{"compound": "Au", "space_group": "Fm-3m", "system": "Ga substituting for Au, 12.5% Ga", "method": "GGA-PBE", "lattice constant a [Å]": 4.148, "mean distance from the doped site to its 12 nearest neighbours [Å]": 2.933, "change in volume per atom [%]": -0.616}
{"compound": "SnSi2CGe2(010) surface", "space_group": "Cm, no. 8", "system": "5.5 Å thick film", "method": "GGA-PBE", "work function [eV]": 4.44}
{"compound": "ZrTiHfSe4Te2", "space_group": "Cm, no. 8", "method": "PET-OMat-S (machine-learned potential)", "remark": "doubtful: it includes the strain energy of another functional's geometry", "energy of mixing from Hf2ZrSe4Te2 and Ti2ZrSe4Te2 in the C2/m structure [meV/atom]": 4.692}
{"compound": "β-indium monoselenide", "system": "two-dimensional (2D) nanosheet, 1-layer", "method": "DFT-LDA", "ionization potential [eV]": 6.22}
{"compound": "PtNiAl3", "space_group": "P3m1", "method": "GGA-PBE", "volume [Å³ per atom]": 15.1}
{"compound": "V2YLaO8", "space_group": "I-4m2, no. 119", "method": "GGA-PBEsol", "energy of formation [eV per atom]": -3.03}
{"compound": "PdCo", "space_group": "Fd-3m, no. 227", "method": "PW91", "net moment [μB per atom]": 1.07, "expt.": "PdCo (phase not stated): saturation moment per atom = 1.16 μB"}
{"compound": "Rh3ScB", "space_group": "R-3m, no. 166", "system": "Al_B defect, 1 of 7 replaced", "method": "optB88-vdW", "remark": "doubtful: it includes the strain energy of another functional's geometry", "substitution energy [eV]": 2.68}
{"compound": "Al4PAs2Sb(11-20) surface", "space_group": "R3m, no. 160", "system": "6.1 Å thick film", "method": "AM05", "ionization potential [eV]": 4.92}
{"compound": "Y2ZnS4", "space_group": "Fd-3m", "method": "HSE", "computed band gap [eV]": 1.61}
{"compound": "Ti2SiGe", "space_group": "C2/m", "method": "GGA-PBE", "density of states within about 0.2 eV of the Fermi level [states/eV per atom]": 0.546, "mean Fermi velocity [10⁵ m/s]": 3.360}
{"compound": "BaSrHf6O12", "space_group": "R3m", "method": "MACE-MPA-0 (machine-learned potential)", "volume [Å³ per atom]": 13.5}
{"compound": "Ta3GeSi5(001) surface", "space_group": "C2, no. 5", "system": "6.6 Å thick film", "method": "PET-OMat-S (machine-learned potential)", "surface energy [J/m²]": 2.03}
{"compound": "sodium ferrite(11-20) surface", "space_group": "R-3m, no. 166", "system": "5.7 Å thick film", "method": "DFT-LDA", "density of states within about 0.2 eV of the Fermi level [states/eV per atom]": 0.516, "largest spin moment on one atom [μB]": 2.600}
{"compound": "Zr3HfO8", "space_group": "I-42m, no. 121", "method": "GGA-PBE", "mean electron mass [electron masses]": 0.84}
{"compound": "TiZrS3Se", "space_group": "P3m1, no. 156", "system": "Sb_Zr defect, 1 of 4 replaced", "method": "r²SCAN+D3(BJ)", "lattice constant a [Å]": 3.598, "lattice constant c [Å]": 11.71, "mean distance from the doped site to its 6 nearest neighbours [Å]": 2.564, "change in volume per atom [%]": 1.128}
{"compound": "alpha-cristobalite germania", "space_group": "P41212, no. 92", "method": "GGA-PBE", "volume [Å³ per atom]": 15.8, "expt.": "GeO2 (P42/mnm): volume = 9.20 Å³/atom (diffraction)"}
{"compound": "BeLiAs(100) surface", "space_group": "P4/nmm, no. 129", "system": "7.5 Å thick film", "method": "AM05", "remark": "doubtful: it includes the strain energy of another functional's geometry", "surface energy [J/m²]": 0.82}
{"compound": "Ru2Ba3KO9", "space_group": "P63/mmc, no. 194", "system": "neutral V_Ru defect, pure-element reservoirs, 30-atom supercell", "method": "GGA-PBE", "defect formation energy [eV]": 7.86}
{"compound": "ZnHg2S2Se(11-20) surface", "space_group": "P3m1, no. 156", "system": "8.3 Å thick film", "method": "Stillinger-Weber (force field)", "surface energy [J/m²]": 0.69}
{"compound": "WPt", "space_group": "P4/mmm", "system": "(101) surface, 11.4 Å film", "method": "GGA-PBE", "density of states within about 0.2 eV of the Fermi level [states/eV per atom]": 0.964}
{"compound": "3R-molybdenum diselenide", "system": "two-dimensional (2D) nanosheet, 4L", "method": "HSE06@PBE", "computed band gap [eV]": 1.27, "expt.": "MoSe2 (R3m): optical gap = 1.54 eV (nanostructure, 1 layer, photoluminescence)"}
{"compound": "Sn2HfGeO8", "space_group": "Pm, no. 6", "system": "neutral V_Sn defect (site 1 of 2), supercell size: 24 atoms", "method": "GGA-PBE", "largest spin moment on one atom [μB]": 0.637}
{"compound": "Mo2W", "space_group": "I4/mmm, no. 139", "method": "GGA-PBEsol", "density of states within about 0.4 eV of the Fermi level [states/eV per atom]": 0.591}
{"compound": "YbNaS2(11-20) surface", "space_group": "R-3m, no. 166", "system": "5.9 Å thick film", "method": "HSEsol", "remark": "4f levels left out", "computed smallest direct gap [eV]": 2.741}
{"compound": "FeB-type titanium monosilicide(001) surface", "space_group": "Pnma, no. 62", "system": "4.9 Å thick film", "method": "PET-MAD-S 1.6 (machine-learned potential)", "surface energy [J/m²]": 2.52}
{"compound": "strontium disulfide", "space_group": "I4/mcm, no. 140", "system": "neutral S_i defect, 24-atom supercell, S-rich conditions", "method": "r²SCAN", "defect formation energy [eV]": 1.66}
{"compound": "PtTaS4", "system": "two-dimensional (2D) nanosheet", "method": "PET-OMAD-S (machine-learned potential)", "remark": "doubtful: the cell and its end members may not have kept one structure", "energy of mixing from TaS2 and PtS2 as such sheets [meV/atom]": 120.8}
{"compound": "TaNbC2", "space_group": "R-3m", "system": "Mn substituting for Ta, 1 in 7", "method": "r²SCAN", "substitution energy [eV]": 2.11}
{"compound": "NiGe", "space_group": "R-3m", "system": "(11-20) surface, 9.8 Å film", "method": "DFT-LDA", "surface energy [J/m²]": 1.00}
{"compound": "Al4Te2SeS", "system": "two-dimensional (2D) nanosheet", "method": "HSE06+D3(BJ)", "computed band gap [eV]": 2.47}
{"compound": "MoZrSi", "space_group": "Fmmm, no. 69", "method": "PET-OMat-S (machine-learned potential)", "bulk modulus [GPa]": 167}